Simulation summary

At the r2SCAN level, Pb2 Se1 Te1 [P4/nmm, no. 129] shows a calculated band gap of 0.7 eV. Experiment gives PbSe0.5Te0.5 (alloy, Fm-3m) a band gap of 0.3 eV (300 K, optical gap).